## FeMn<sub>2</sub>Sb in F-43m, No. 216
PBEsol results
remark: doubtful
bulk modulus: 192 GPa

## Sn<sub>2</sub>CoPdAg<sub>4</sub> in Pm, No. 6
SevenNet-l3i5 (machine-learned potential) results
bulk modulus: 105 GPa

## L12 In<sub>3</sub>Sc
CHGNet 0.3.0 (machine-learned potential) results
bulk modulus: 52 GPa

## HgZn<sub>2</sub>SeTe<sub>2</sub> in P3m1, No. 156
WC results
bulk modulus: 51 GPa

## calcite-type ScBO<sub>3</sub>
MACE-MPA-0 (machine-learned potential) results
bulk modulus: 150 GPa
lab value: bulk modulus = 166 GPa (synchrotron powder XRD in a diamond anvil cell at room temperature)

## InSb<sub>3</sub>Se<sub>2</sub>Te<sub>4</sub> in Pm, No. 6
PET-OMat-S+D3(BJ) (machine-learned potential) results
bulk modulus: 41 GPa

## AlInO<sub>3</sub> in R32, No. 155
MACE-MPA-0+D3(BJ) (machine-learned potential) results
bulk modulus: 194 GPa

## Sr2RuNbO6 in P4/mmm
MACE-MPA-0 (machine-learned potential) results
bulk modulus: 158 GPa

## Fe<sub>5</sub>Mn<sub>5</sub>B<sub>4</sub>Si<sub>2</sub> in Cm, No. 8
PET-OMat-S (machine-learned potential) results
bulk modulus: 196 GPa

## CoPt<sub>2</sub>Ni<sub>9</sub> in P4/mmm, No. 123
MACE-MPA-0 (machine-learned potential) results
bulk modulus: 219 GPa

## Cs<sub>2</sub>SeBr<sub>6</sub> in Fm-3m, No. 225
PBEsol results
bulk modulus: 12 GPa

## ScIn<sub>5</sub>N<sub>6</sub> in R3, No. 146
SevenNet-l3i5 (machine-learned potential) results
bulk modulus: 126 GPa

## SnZrSr<sub>2</sub>O<sub>6</sub> in P4/m, No. 83
MACE-MPA-0+D3(BJ) (machine-learned potential) results
bulk modulus: 147 GPa

## MgCu2-type Zn<sub>2</sub>Zr
PBEsol results
bulk modulus: 118 GPa

## Ga3PAs2 in Imm2
r²SCAN+D3(BJ) results
bulk modulus: 81 GPa

## Pd
GFN1-xTB (tight binding) results
bulk modulus: 149 GPa
lab value: bulk modulus = 180.8 GPa (300 K)

## MgLi<sub>2</sub>Sb<sub>2</sub>O<sub>7</sub> in I4/mmm, No. 139
SevenNet-l3i5+D3(BJ) (machine-learned potential) results
bulk modulus: 111 GPa

## Hg<sub>5</sub>CdS<sub>6</sub> in Pm, No. 6
PET-OMat-S (machine-learned potential) results
bulk modulus: 49 GPa

## PdVSi in P-62m, No. 189
PET-OMat-S (machine-learned potential) results
remark: not the ground state
bulk modulus: 157 GPa

## GeSSe in P3m1
PBE+D3(BJ) results
bulk modulus: 39 GPa

## LaSr in R-3m, No. 166
AM05 results
bulk modulus: 22 GPa

## TaPO in P2<sub>1</sub>/c, No. 14
MACE-MPA-0 (machine-learned potential) results
bulk modulus: 115 GPa

## GaInSc<sub>4</sub>N<sub>6</sub> in C2/m, No. 12
PET-MAD-S 1.6 (machine-learned potential) results
bulk modulus: 203 GPa

## RbH in Fm-3m, on the lattice of KH
MACE-MPA-0 (machine-learned potential) results
bulk modulus: 26 GPa
lab value: RbH (8-coordinate, Pm-3m): bulk modulus = 18.4 GPa (high-pressure phase)